DFT results

At the r2SCAN meta-GGA level, alpha-GeTe (pressure: 1.5 GPa) shows a computed direct band gap of 0.672 eV. At the WC level, tetragonal Mn2GaAlSn2 (P4mm, tetragonal) (remark: doubtful: it includes the strain energy of another functional's geometry) shows a ΔHf of -0.03 eV per atom. According to PBE+D3(BJ), 3R-WS2 (R3m) (+2% biaxial strain in the (10-10) plane) (remark: without LO-TO splitting) has a top zone-centre optical mode of 427 1/cm. As measured, WS2 (P63/mmc) has a highest zone-centre phonon of 438 cm⁻¹ (at 300 K, by infrared reflectance, on a pressed pellet). According to HSE06@PBE, InGa5Al2Se8 (P3m1) has a computed direct band gap of 1.595 eV. According to DFT (PBEsol), Li2VNbO6 (R-3) (on the lattice of Li2TaNbO6) (remark: doubtful) has a directional harmonic mean hole mass ⟨1/mh*⟩⁻¹ of 2.526 m_e. According to DFT (PBEsol), rhombohedral NiRu (R-3m, rhombohedral) has a theoretical density of 11.03 g/cm³, a mean nearest-neighbour distance of 2.557 angstrom, a lattice parameter along the a axis of 2.587 angstrom, a c-axis lattice parameter of 12.45 angstrom and an average distance from the Ru site to its 12 nearest neighbors of 2.572 angstrom. At the PBE+SOC level, B3 MgTe shows a computed direct band gap of 2.060 eV. In the lab, it shows a band gap of 3.6 eV. According to PBE+U, hexagonal Gd3BWO9 (P63, hexagonal) has an average volume per atom of 12.8 Å^3/atom. According to PET-OMat-S (machine-learned potential), orthorhombic ZnCdSeTe (Pmm2, orthorhombic) (+1% axial strain in the [010] direction) has an energy difference ΔE with respect to the unstrained lattice of 0.496 meV atom⁻¹ and a stress along the uniaxial loading direction (positive for tension) of 0.525 GPa. At the DFT (PBEsol) level, fcc Ti shows a bulk modulus B of 117 GPa. When Ti (P63/mmc) is measured, the bulk modulus is 105.1 GPa (isothermal). According to DFT (PBEsol), rhombohedral Pb2SnZn2S5 (R3m, rhombohedral) has a computed band gap Eg of 0.00 eV. According to HSE06@PBE, rhombohedral MgSnO3 (R32, rhombohedral) has a computed band gap Eg of 3.95 eV. When MgSnO3 (phase not stated) is measured, the optical gap is 3.38 eV (film, direct allowed, spray-deposited from 1:1 Mg:Sn solution, annealed at 500 C, Tauc plot). At the GW (G0W0 from PBE) level, Mg3Sb2 (P-3m1) (remark: doubtful: the k-points may have missed a band edge, or a crossing of bands) shows a computed band gap Eg of 0.54 eV. Measurements on Mg3Sb2 (P-3m1) find a band gap of 0.82 eV (0 K). At the AM05 level, monoclinic In4Ga3AlN8 (Pm, monoclinic) shows an effective mass of electrons of 0.08 m_e. At the DFT (PBE) level, a sheet of C (remark: doubtful) shows a work function Φ of 4.24 eV. According to DFT (PBEsol), rhombohedral HgZnSSe (R3m, rhombohedral) (+2% equibiaxial strain in (0001)) has a lattice parameter along the a axis of 4.128 angstrom, a c-axis lattice parameter of 79.18 angstrom, a theoretical density of 6.429 g/cm³, a mean nearest-neighbour distance of 2.446 angstrom, a shortest Zn–neighbor distance in the first coordination shell of 2.312 angstrom and a maximum first-shell Zn–neighbour separation r_max of 2.492 angstrom. According to SevenNet-0 (machine-learned potential), orthorhombic LiAgH2 (Pmn21, orthorhombic) (remark: without LO-TO splitting) has a top zone-centre optical mode of 1229 1/cm. At the DFT-LDA level, hexagonal TaMoS2Se2 (P-6m2, hexagonal) shows a density of states N(E) averaged over approximately EF ± 0.2 eV of 0.449 states/eV per atom. According to r2SCAN meta-GGA, trigonal ZrGeSi2O8 (P3, trigonal) (pressure: 4 GPa) has an average volume per atom of 16.7 Å^3/atom. At the PET-OMAD-S (machine-learned potential) level, tetragonal NaCuSc2Te4 (P4/mmm, tetragonal) shows an isotropic shear modulus μ (Hill approximation) of 26.42 GPa, an isotropic Young's modulus in the Voigt–Reuss–Hill (VRH) scheme of 68.50 GPa, a second-order elastic constant C11 of 116.4 GPa, a second-order elastic constant C12 of 16.65 GPa, a second-order elastic constant C13 of 26.14 GPa and a second-order elastic constant C33 of 136.2 GPa. According to rigid-ion Morse (force field), cubic CoCr2O4 (Fd-3m, cubic) has an average volume per atom of 10.5 Å^3/atom. As measured, CoCr2O4 (Fd-3m) has a volume of 10.34 Å³/atom (diffraction). At the r2SCAN meta-GGA level, trigonal SnGe2SeTe2 (P3m1, trigonal) shows a ΔHf of -0.15 eV per atom. According to DFT (PBEsol), trigonal In6PAs3Sb2 (P3m1, trigonal) has a density of states N(E) averaged over approximately EF ± 0.4 eV of 0.477 states/eV per atom. According to DFT (PBEsol), trigonal Sc2GaN3 (P-3m1, trigonal) (-1% equibiaxial strain in (0001)) has a static dielectric constant κ of 43.4. At the DFT-LDA level, an atomically thin sheet of CuF2 shows a largest on-site spin moment of 0.676 Bohr magnetons. At the DFT (PBE) level, InGaP2 (Pmn21) (Pm order with 50% unlike pairs) shows an average volume per atom of 23.5 Å^3/atom. According to DFT (PBE), tetragonal Fe6CoPt (P4/mmm, tetragonal) (-1.2% axial strain in the [110] direction) has a magnetic moment of 2.29 μ_B/atom. According to GW (G0W0 from PBEsol), orthorhombic ordered Mg0.5Zn0.5O (Pmmn, orthorhombic) has a computed direct band gap of 4.898 eV. As measured, Mg0.5Zn0.5O (alloy, P63mc) has a band gap of 4.5 eV (film). At the DFT (PBE) level, Pb2ZrFeO6 (Fm-3m) (remark: doubtful) shows a mean nearest-neighbour distance of 2.100 angstrom, a lattice parameter along the a axis of 7.978 angstrom and an average distance from the Pb site to its 12 nearest neighbors of 2.822 angstrom. At the GW (G0W0 from PBE) level, cubic CoSbS (P213, cubic) (-2.4% equibiaxial strain in (001)) shows a computed band gap Eg of 0.78 eV. Experimentally, CoSbS (Pbca) has a band gap of 0.69 eV (undoped, from high-temperature resistivity, Arrhenius fit of resistivity). At the DFT-LDA level, rhombohedral Ti3Mo3Cu7 (R3m, rhombohedral) shows a ΔHf of 0.04 eV per atom. According to DFT (PBEsol), FeSi-type CoSi (-2% axial strain in the [001] direction) has a theoretical density of 6.849 g/cm³, a mean nearest-neighbour distance of 2.288 angstrom, a shortest Si–neighbor distance in the first coordination shell of 2.288 angstrom, a maximum first-shell Si–neighbour separation r_max of 2.736 angstrom and a mean transverse strain ε_trans of 0.586 %. In experiments on unstrained CoSi (cubic, P213), the density is 6.65 g/cm³.